{"compound": "Ag2HgSiO4", "space_group": "No. 121", "method": "N12", "density of states within about 0.2 eV of the Fermi level [states/eV per atom]": 0.234}
{"compound": "AgNi7", "space_group": "P4/mmm", "system": "on the lattice of AgCu7", "method": "rVV10+SOC", "theoretical band gap [eV]": 0.00}
{"compound": "Au2ZnSiS4", "space_group": "Pmn21", "method": "DFT (PBEsol)", "volume [Å³ per atom]": 20.1}
{"compound": "BaYZn3Ag", "space_group": "Cc", "method": "r2SCAN meta-GGA", "volume [Å³ per atom]": 24.3}
{"compound": "InAl3PSb3", "space_group": "R3m", "system": "-2% uniaxial strain along [11-20]", "method": "DD-r²SCANH+SOC", "theoretical smallest direct gap [eV]": 0.905}
{"compound": "VNiC", "space_group": "P-62m", "method": "LDA+SOC", "net moment [μB per atom]": 0.00}
{"compound": "CaPtN", "space_group": "P42/mmc", "method": "SevenNet-l3i5 (machine-learned potential)", "bulk modulus [GPa]": 94}
{"compound": "Cd5PbSSe5", "space_group": "No. 146", "method": "WC", "theoretical smallest direct gap [eV]": 1.389}
{"compound": "NbW6", "space_group": "No. 166", "method": "r2SCAN meta-GGA", "theoretical band gap [eV]": 0.00}
{"compound": "MgZn3Se3Te", "space_group": "No. 38", "system": "under biaxial strain of +1.5% in the (001) plane", "method": "DFT-LDA", "energy relative to the unstrained cell [meV/atom]": 2.299, "mean in-plane stress, positive in tension [GPa]": 1.004}
{"compound": "CaB2HfO6", "space_group": "No. 167", "method": "HISS+SOC", "theoretical smallest direct gap [eV]": 8.005}
{"compound": "AuAgCu", "space_group": "No. 107", "method": "PET-OMAD-S (machine-learned potential)", "elastic constant C44 [GPa]": 53.80, "Poisson's ratio (Hill average)": 0.375, "longitudinal speed of sound in a polycrystal [km/s]": 3.739, "transverse speed of sound in a polycrystal [km/s]": 1.674, "elastic Debye temperature [K]": 228.0}
{"compound": "BeHgZn2S4", "space_group": "R3m", "system": "+0.75% uniaxial strain along [1-100]", "method": "DFT (PBEsol)", "volume [Å³ per atom]": 19.3}
{"compound": "CsRb2SbF6", "space_group": "No. 146", "method": "PET-MAD-S 1.6 (machine-learned potential)", "volume [Å³ per atom]": 21.5}
{"compound": "V2Pt3Zn", "space_group": "No. 123", "method": "SevenNet-l3i5 (machine-learned potential)", "shear modulus (Hill average) [GPa]": 70.76, "Young's modulus (Hill average) [GPa]": 190.7, "elastic constant C11 [GPa]": 340.8, "elastic constant C12 [GPa]": 151.0, "elastic constant C13 [GPa]": 165.4, "elastic constant C33 [GPa]": 249.6}
{"compound": "TiP (titanium phosphide)", "space_group": "No. 160", "method": "DFT (PBEsol)", "remark": "doubtful", "resistivity at 300 K [μΩ cm]": 30.1}
{"compound": "Sb4AlNAs4", "space_group": "No. 82", "system": "ε_[110] = +1%, uniaxial", "method": "r2SCAN meta-GGA", "remark": "without LO-TO splitting", "top optical phonon [cm⁻¹]": 391}
{"compound": "Sr2CuO3 (distrontium cuprate)", "space_group": "No. 71", "system": "under biaxial strain of -1% in the (010) plane", "measured": "unstrained Sr2CuO3 (Immm): optical gap 1.5 eV (roughly, the absorption edge, at an unstated temperature)", "method": "HSE06 hybrid DFT", "theoretical band gap [eV]": 0.00}
{"compound": "Be3ZnSe4", "space_group": "No. 38", "method": "DFT (PBEsol)", "energy of formation [eV per atom]": -0.74}
{"compound": "Ti2Pt2Ni2InAl", "space_group": "P-4m2", "method": "MACE-MPA-0 (machine-learned potential)", "remark": "without LO-TO splitting", "top optical phonon [cm⁻¹]": 316}
{"compound": "BeTe (beryllium telluride)", "space_group": "No. 136", "system": "at 1 GPa", "measured": "BeTe (F-43m) at ambient pressure: band gap 2.8 eV", "method": "RS-DDH", "theoretical band gap [eV]": 2.74}
{"compound": "Hf2WN3", "space_group": "No. 139", "method": "HSE06 hybrid DFT", "energy of formation [eV per atom]": -1.11}
{"compound": "TaPt2Se4STe", "space_group": "No. 8", "method": "DFT-LDA", "density of states within about 0.4 eV of the Fermi level [states/eV per atom]": 0.360}
{"compound": "NbP2", "space_group": "C2/m", "system": "+3.6% uniaxial strain along [010]", "method": "PET-OMat-S (machine-learned potential)", "volume [Å³ per atom]": 16.6}
{"compound": "SOCl2 (thionyl dichloride)", "space_group": "No. 11", "method": "rVV10", "volume [Å³ per atom]": 23.4}
{"compound": "BeCdGeS3O", "space_group": "P1", "system": "+1% biaxial strain in the (010) plane", "method": "DFT (PBEsol)", "energy relative to the unstrained cell [meV/atom]": 1.213, "mean in-plane stress, positive in tension [GPa]": 1.050}
{"compound": "HfW2NbSi4", "space_group": "No. 25", "method": "r2SCAN meta-GGA", "theoretical band gap [eV]": 0.00}
{"compound": "Na2NiZnO4", "space_group": "No. 10", "system": "ε_[100] = +1.2%, uniaxial", "method": "r²SCAN+rVV10", "density of states within about 0.2 eV of the Fermi level [states/eV per atom]": 0.251, "energy relative to the unstrained cell [meV/atom]": 0.861, "uniaxial stress, positive in tension [GPa]": 2.406}
{"compound": "InAl3P2Sb2", "space_group": "No. 8", "system": "under biaxial strain of +2% in the (001) plane", "method": "DFT-LDA", "energy relative to the unstrained cell [meV/atom]": 6.807, "mean in-plane stress, positive in tension [GPa]": 2.146}
{"compound": "BiInSb2S6", "space_group": "Cm", "method": "r²SCAN+D3(BJ)", "remark": "without LO-TO splitting", "top optical phonon [cm⁻¹]": 302}
{"compound": "ordered Cd0.5Hg0.5Te", "space_group": "No. 31", "method": "r2SCAN meta-GGA", "volume [Å³ per atom]": 35.4}
{"compound": "HfPtSi", "space_group": "No. 62", "method": "DFT (PBEsol)", "remark": "without LO-TO splitting", "top optical phonon [cm⁻¹]": 400}